rock-salt ThC (Fm-3m) was studied in r²SCAN, where its mean atoms-in-molecules (AIM) basin volume for Th equals 20.9 Å³ and its mean atoms-in-molecules (AIM) basin volume for C equals 17.7 Å³. Rb$_{2}$ZnO$_{2}$ (P2$_{1}$/c, No. 14) was studied in r²SCAN, where its effective hole mass parallel to b equals 12 mₑ, its effective hole mass along a direction tilted 16° from the c axis equals 16 mₑ and its hole effective mass m$_{h}$* at 16° from the (100) normal equals 41 mₑ. Within r²SCAN, NiIr$_{2}$InB (P4/mmm, No. 123) is found to have an In 5p orbital occupancy per atom of 2.1, a centre of gravity of the occupied In 5p states with respect to the Fermi energy of -4.32 eV, a B 2p orbital occupancy per atom of 2.6 and a centre of gravity of the occupied B 2p states with respect to the Fermi energy of -5.49 eV. Within r²SCAN, Ni$_{2}$IrPdSi$_{2}$ (P4mm, No. 99) is found to have a Ni 3d orbital occupancy per atom of 8.9, a centre of gravity of the occupied Ni 3d states with respect to the Fermi energy of -2.24 eV, an Ir 5d orbital occupancy per atom of 8.2, a centre of gravity of the occupied Ir 5d states with respect to the Fermi energy of -2.92 eV, a Pd 4d orbital occupancy per atom of 9.3 and a centre of gravity of the occupied Pd 4d states with respect to the Fermi energy of -3.80 eV. Nd$_{2}$Mo$_{4}$O$_{15}$ (P-1, No. 2) was studied in r²SCAN, where its Nd 5d orbital occupancy per atom equals 1.1, its occupied Nd 5d band center relative to the valence band maximum equals -2.87 eV, its Mo 4d orbital occupancy per atom equals 3.4, its occupied Mo 4d band center relative to the valence band maximum equals -3.72 eV, its O 2p orbital occupancy per atom equals 4.7 and its occupied O 2p band center relative to the valence band maximum equals -2.01 eV. C$_{14}$H$_{9}$ClN$_{2}$ (P2$_{1}$, No. 4) was studied in r2SCAN+rVV10 shifted to the HSE06 gap, where its long-wavelength index of refraction equals 1.97, its ion-clamped dielectric constant equals 3.89, its n(589 nm) equals 2.11, its optical anisotropy Δn in the long-wavelength limit equals 0.077, its birefringence at 589 nm equals 0.155 and its Abbe number equals 8.1. Within r2SCAN+rVV10, KLiSnS2 (C2/m) is found to have a DOS effective mass m*$_{DOS}$ (holes) of 6.5 mₑ, an effective density of states in the valence band at 300 K of 4.2e+20 per cm³ and an energy spacing of the two uppermost valence bands of 0.28 eV. TmCoSn (Pnma, No. 62) was studied in r²SCAN, where its μ$_{net}$ without 4f moments equals 0.00 μB per formula unit. Within r²SCAN, Y$_{12}$Co$_{6}$Sn (Im-3, No. 204) is found to have an Y 4d orbital occupancy per atom of 2.1, a centre of gravity of the occupied Y 4d states with respect to the Fermi energy of -1.49 eV, a Co 3d orbital occupancy per atom of 7.9, a centre of gravity of the occupied Co 3d states with respect to the Fermi energy of -1.77 eV, a Sn 5s orbital occupancy per atom of 1.4 and a centre of gravity of the occupied Sn 5s states with respect to the Fermi energy of -7.48 eV. C22H36CoN6O12 (P-1) was studied in r2SCAN+rVV10 shifted to the HSE06 gap, where its optical absorption edge at 1 μm⁻¹ (direct transitions only) equals 4.32 eV, its theoretical absorption onset energy minus bandgap equals 0.37 eV, its optical absorption edge at 10 μm⁻¹ (direct transitions only) equals 5.56 eV, its 589 nm absorption coefficient due to k-conserving transitions equals 0.00 per μm and its ideal solar cell efficiency for a 0.5 μm thick absorber with direct absorption only equals 0.0 %. Within r²SCAN, VCrIrSi (F-43m) is found to have a total magnetic moment per atom of 0.0 μB per atom. Ni$_{2}$Pd$_{4}$P$_{3}$ (Amm2, No. 38) was studied in r²SCAN, where its free-carrier plasma energy without interband screening equals 3.89 eV, its minimum unscreened ħω_p over polarizations equals 3.66 eV, its lowest plasmon energy equals 18.59 eV, its localized surface plasmon resonance quality factor −ε$_{1}$/ε$_{2}$ at 633 nm equals 0.02, its fraction of incident sunlight absorbed by an opaque specimen equals 45 % and its luminous transmittance T$_{lum}$ for a 10 nm thin film equals 28 %. NiCoAs$_{2}$S$_{2}$ (P2$_{1}$, No. 4) was studied in r²SCAN, where its mean atoms-in-molecules (AIM) basin volume for Ni equals 10.8 Å³, its mean atoms-in-molecules (AIM) basin volume for Co equals 10.4 Å³, its mean atoms-in-molecules (AIM) basin volume for As equals 16.7 Å³ and its mean atoms-in-molecules (AIM) basin volume for S equals 17.4 Å³. RbNaTcO$_{4}$ (I-4, No. 82) was studied in r²SCAN, where its minimum Tc–O interatomic distance equals 1.77 angstrom, its minimum Na–O interatomic distance equals 2.28 angstrom and its minimum Rb–O interatomic distance equals 2.87 angstrom. Within r²SCAN, Ba$_{2}$CuZnO$_{2}$Se$_{2}$ (P3m1, No. 156) is found to have a copper site moment of 0.39 μB. Within r²SCAN, YV$_{6}$Sn$_{4}$ (R-3m, No. 166) is found to have a mean Bader charge on yttrium atoms of 1.55 e, a mean Bader charge on vanadium atoms of 0.51 e and a mean Bader charge on tin atoms of -1.15 e. C$_{11}$H$_{11}$F$_{3}$N$_{2}$O$_{4}$S (P-1, No. 2) was studied in r2SCAN+rVV10, where its minimum H–N interatomic distance equals 1.02 angstrom, its minimum C–H interatomic distance equals 1.08 angstrom, its minimum C–N interatomic distance equals 1.33 angstrom, its minimum C–F interatomic distance equals 1.34 angstrom, its minimum C–O interatomic distance equals 1.35 angstrom and its smallest carbon–carbon separation d$_{min}$ equals 1.38 angstrom. strontium orthotellurate (P-1, No. 2) was studied in r²SCAN, where its band gap E$_{g}$ neglecting spin-orbit coupling (r2SCAN) equals 4.07 eV. Within r²SCAN, Y$_{3}$Ir$_{4}$P$_{4}$ (Immm, No. 71) is found to have a shear modulus of 86.9 GPa, an E-modulus of 224 GPa, a Poisson's ratio σ of 0.29, a calculated density of 10.2 g/cm3, an incompressibility K of 174 GPa and a universal anisotropy index A^U of 0.12. Within r²SCAN, Na$_{4}$ScNp$_{3}$N$_{8}$ (C2/m, No. 12) is found to have a minimum Np–N interatomic distance of 2.05 angstrom, a minimum Sc–N interatomic distance of 2.24 angstrom and a minimum Na–N interatomic distance of 2.54 angstrom. Within r²SCAN, Ca$_{2}$NpS$_{4}$ (Pbam, No. 55) is found to have a distance to the convex hull of 53 meV per atom, a cohesive energy E$_{c}$ of 5.07 eV per atom, a calculated density of 4.33 g/cm3 and a formation enthalpy with spin-orbit coupling of -2.185 eV per atom. Hf$_{2}$RhCu (P4/mmm, No. 123) was studied in r²SCAN, where its enthalpy of formation equals -0.5 eV per atom. CoCrO4 (Pnma) was studied in r2SCAN+U, where its atomic volume equals 12 Å³ per atom. Experimentally, CoCrO4 (Cmcm) has a volume of 11.92 Å³/atom (diffraction). MnPd$_{7}$ (Fm-3m, No. 225) was studied in r²SCAN, where its shear modulus equals 57.3 GPa, its E-modulus equals 155 GPa, its Poisson's ratio σ equals 0.35, its calculated density equals 11.1 g/cm3, its incompressibility K equals 175 GPa and its universal anisotropy index A^U equals 0.88. Within r²SCAN, HfTiCSe (P63mc) is found to have a C$_{abs}$/V of a small sphere in water (400–700 nm) of 19 μm²/μm³ and a C$_{abs}$/V of a small sphere in water (700–1350 nm) of 6.1 μm²/μm³. Cs$_{3}$Hg$_{2}$MnCl$_{9}$ (R-3m, No. 166) was studied in r2SCAN+U+rVV10, where its minimum Mn–Cl interatomic distance equals 2.56 angstrom, its minimum Hg–Cl interatomic distance equals 2.61 angstrom and its minimum Cs–Cl interatomic distance equals 3.67 angstrom. Ca$_{2}$SnO$_{2}$Se$_{2}$ (C2/m, No. 12) was studied in r2SCAN shifted to the HSE06 gap, where its long-wavelength index of refraction equals 2.35, its ion-clamped dielectric constant equals 5.50, its n(589 nm) equals 2.48, its optical anisotropy Δn in the long-wavelength limit equals 0.270, its birefringence at 589 nm equals 0.345 and its optical absorption edge at 1 μm⁻¹ (direct transitions only) equals 3.15 eV. Within r²SCAN, Zr2CuAl3 (R-3m) is found to have a d ln M/d ln V of 0.91 and an incompressibility K of 124 GPa. Au$_{5}$Ga$_{2}$Al$_{2}$ (P-1, No. 2) was studied in r²SCAN, where its C$_{abs}$/V of a small sphere in water (400–700 nm) equals 12 μm²/μm³ and its C$_{abs}$/V of a small sphere in water (700–1350 nm) equals 3.6 μm²/μm³. mercurous fluoride (I4/mmm, No. 139) was studied in r2SCAN+rVV10, where its hydrostatic pressure coefficient of the energy gap equals -155 meV/GPa, its theoretical ∂E$_{g}$/∂(ln V) equals 6.78 eV, its theoretical V(∂E$_{g}$^dir/∂V) equals 0.81 eV and its incompressibility K equals 43.7 GPa. Within r²SCAN, chromium tetraboride (Immm, No. 71) is found to have a chromium electric field gradient (V$_{zz}$) of 7.27 ×10²¹ V/m², an asymmetry parameter η of the Cr EFG tensor of 0.77, an absolute value of the nuclear quadrupole coupling constant of chromium of 26.4 MHz, a highest zero-field quadrupole resonance frequency of the Cr nuclei of 14.4 MHz, a boron electric field gradient (V$_{zz}$) of -0.96 ×10²¹ V/m² and an asymmetry parameter η of the B EFG tensor of 0.42. Within r²SCAN, GdPd$_{2}$Ge$_{2}$ (I4/mmm, No. 139) is found to have an Im ε$_{inter}$ at ħω = 3 eV of 9.0 and an Im ε$_{inter}$ at ħω = 5 eV of 8.2.